Calculated properties

[DFT (r2SCAN)] CaZn2Sb2 (space group P-3m1): a = 4.444 angstrom, cell parameter along the c axis = 7.469 angstrom, density = 5.385 g/cm^3, mean distance to the closest neighbouring atom = 2.794 angstrom [experiment: a = 4.434, c = 7.449 Å (trigonal CaAl2Si2 type, 173 K, single crystal x-ray diffraction)]
[DFT (r2SCAN)] IrAl3 (space group P63/mmc), -4.5% biaxial strain in the (0001) plane: a = 4.078 angstrom, cell parameter along the c axis = 7.861 angstrom, density = 8.013 g/cm^3, mean distance to the closest neighbouring atom = 2.474 angstrom, minimum first-shell coordination distance d_min of Al = 2.354 angstrom, d_max from Al to its first coordination shell = 2.708 angstrom [experiment: unstrained IrAl3 (Na3As type, P63/mmc): c = 7.756 Å]